Simulation summary

[DFT-r2SCAN] Cu2O in Pn-3m: isotope-pure κ_ph at T = 300 K, averaged over directions (BTE, r2SCAN) = 3.88 W/m-K, relative weight of four-phonon processes in the scattering of heat-conducting phonons at 300 K (r2SCAN Boltzmann transport) = 27 %
[DFT-PBE] BaGa2Ge2 in I4/mmm: theoretical density = 5.96 g/cm^3, E_compound − E_competing phases = 24 meV per atom, cohesive energy (E_coh) = 3.31 eV atom⁻¹, D(E_F) = 0.29 per eV per atom
[r2SCAN+rVV10, averaged at 300 K] Si7AsH7 in Pm: average hole effective mass = 0.40 m0
[DFT-r2SCAN] SrPb(CO3)2 in R3m: average volume per atom = 13.0 Å³ per atom
[DFT-r2SCAN] TlCa2Nb3O10 in P21/c: m*_DOS,e = 1.16 m0, smallest principal value of the conduction-band effective mass tensor = 0.40 m0, vertical energy gap from the conduction band edge to the next band up = 0.41 eV, DOS effective mass m_d* for holes = 2.93 m0, hole effective mass in the lightest direction = 1.60 m0, effective hole mass m_h* along the direction of largest mass = 2.70 m0
[r2SCAN+rVV10] Pt2Al in Pnma: ⟨σ_abs⟩/V over the 700–1350 nm band for a small sphere in H₂O = 4.2 μm² per μm³, ⟨σ_abs⟩/V over the 400–700 nm band for a small sphere in H₂O = 15.7 μm² per μm³
[DFT-r2SCAN] Li4Ti11B6O12 in P31m: net magnetization = 0.00 μB per atom
[Boltzmann equation in PET-MAD, on a structure that the potential relaxed and DFT didn't] CaGaF5 in C2/c, temperature: 300: isotropic average of the lattice thermal conductivity κ_l at 300 K from MLP-based BTE calculations = 2.31 W/m-K, lattice thermal conductivity along the most conductive direction at 300 K from the Boltzmann transport equation with a machine-learned potential = 2.99 W/m-K, lowest directional lattice thermal conductivity at 300 K from the Boltzmann transport equation with a machine-learning interatomic potential = 1.57 W/m-K, ratio of κ_L along the most conductive direction to that along the least conductive at 300 K (Boltzmann transport, ML interatomic potential) = 1.91, MLIP-BTE average κ_lat at 300 K with no isotope scattering = 2.32 W/m-K, phonon ⟨Γ/ω⟩ at 300 K (MLIP, BTE) = 6.5 %
[DFT-r2SCAN] CaO2 (calcium dioxide) in C2/c: high-frequency relative permittivity = 3.19, minimum optical vibrational frequency = 159 cm^-1, highest zone-centre phonon wavenumber with the longitudinal-optical (LO) correction = 892 cm^-1, inverse effective dielectric constant (1/ε_∞ − 1/ε_0) = 0.192
[DD-RSH-CAM] Li2CaO2 in P-3m1: calculated band gap = 8.54 eV
[DFT-r2SCAN] SrPd9Sb2P3 in P-62m: average volume per atom = 17.9 Å³ per atom
[DFT-r2SCAN] Zr2TlC in P63/mmc: ρ(300 K) = 15.1 micro-ohm cm
[DFT-HSE06] Al2O2Te in Cmc21: calculated band gap = 1.52 eV
[DFT-r2SCAN] LiCaTl in Pnma: calculated band gap = 0.00 eV
[DFT-r2SCAN] cubic Laves phase PrOs2: theoretical density = 15.21 g/cm^3, E_compound − E_competing phases = 38 meV per atom, D(E_F) = 1.11 per eV per atom
[PBEsol with the coupling to phonons] Li4Si2H in Cmmm: Sommerfeld coefficient = 1.67 mJ/(mol K²)
[DFT-r2SCAN] SrTl2Ga2 in I4/mmm: highest zone-centre vibrational wavenumber excluding the longitudinal-optical (LO) shift = 223 cm^-1, minimum optical vibrational frequency = 45 cm^-1, in-phase vibration frequency of Sr and its periodic replicas = 68 cm^-1
[DFT-PBEsol] Ba3PtN in Cmcm: net magnetization = 0.06 μB per atom
[the Bethe-Salpeter equation (on r2SCAN's bands)] Cs2InNbS4 in I-42m: BSE-calculated electron–hole binding energy of the lowest-lying spin-singlet exciton = 0.783 eV, energy of the lowest singlet exciton relative to the lowest triplet = 78.7 meV
[r2SCAN+D3] Y(NH2)3 (yttrium triamide) in P63: theoretical density = 2.15 g/cm^3, E_compound − E_competing phases = 15 meV per atom
[DFT-HSE06] BaBeSiO4 in Cm: calculated band gap = 6.32 eV
[G0W0 with spin-orbit coupling] Li5NCl2 in R-3m: calculated band gap = 3.95 eV
[r2SCAN with independent particles and HSE06's gap, at 589 nm] CdSiSe3 in I-42d: Δn at 589 nm (for hν < direct E_g) = 0.060, refractive index at 589 nm (for photon energies below the direct gap) = 2.61
[DFT-r2SCAN] NaGaH4 in Cmcm: average volume per atom = 13.0 Å³ per atom; vs measured: volume = 13.32 Å³/atom (diffraction)
[r2SCAN+rVV10] AgCrSe2 (silver chromium diselenide) in R3m: effective hole mass m_h* along the direction of largest mass = 1.15 m0, splitting between the top two valence bands at the VBM = 0.00 eV, minimum interband spacing to the next-higher band over near-edge electron states = 0.75 eV, minimum energy spacing between the highest and second-highest valence bands near the band edge = 0.00 eV
[DFT-HSE06] SmBi(PO4)2 in P21 (remark: 4f levels left out): calculated direct gap E_g^dir = 6.17 eV
[DFT-r2SCAN] NaSnN in P63mc: ε_∞ (r2SCAN) = 7.51
[DFT-r2SCAN] CsNb9Se18 in C2/m: theoretical density = 4.23 g/cm^3, cohesive energy (E_coh) = 4.72 eV atom⁻¹, D(E_F) = 0.488 per eV per atom
[r2SCAN+rVV10] BiI3 (bismuth(III) iodide) in R-3c: net magnetization = 0.00 μB per atom
[DFT-r2SCAN] ScTaS4 in C2: ε(0) = 23.1
[DFT-r2SCAN] Tm2NiPd3Sn2 in Pn-3m: average volume per atom = 18.1 Å³ per atom
[DFT-r2SCAN] Li3Ag3Pb2 in R3m: theoretical density = 8.26 g/cm^3, E_compound − E_competing phases = 32 meV per atom, cohesive energy (E_coh) = 2.57 eV atom⁻¹, D(E_F) = 0.25 per eV per atom